Computed values

Q: What does PBE+D3(BJ) give for the (10-10) surface plane of wurtzite gallium nitride [P6_3mc] (5.6 Å thick layer)?
A: The E_vac − E_CBM is 3.92 eV.
When it is measured, the electron affinity is 4.06 eV ((10-10) face, scanning tunnelling spectroscopy in vacuum).

Task: estimate the WC result for rhombohedral SbFeO3 [R3c].
Answer: calculated width of the largest electronic gap close to E_F 0.844 eV and calculated energy gap between occupied and unoccupied states 0.844 eV

Task: estimate the HSE06@PBE result for the (11-20) surface of GaAlAs2 [P3m1] (8.0 Å film).
Answer: E_vac − E_CBM 3.66 eV

Task: estimate the LDA result for the (1 1 0) surface plane of tetragonal CoRu [P4/mmm] (10.8 Å thick layer) (remark: doubtful).
Answer: vacuum work function 5.27 eV